Crystal & Symmetry & Case & expt. & Functional & Result \\
\hline
Ru2PtNi & #12 & (010) face, 6.7 Å slab & - & GGA-PBE & density of states within about 0.2 eV of the Fermi level 1.787 states/eV per atom \\
YGa2 & P6/mmm & - & a = 4.197, c = 4.094 Å (polycrystal, powder X-ray diffraction) & GGA-PBEsol & lattice constant a 4.188 Å; lattice constant c 4.022 Å \\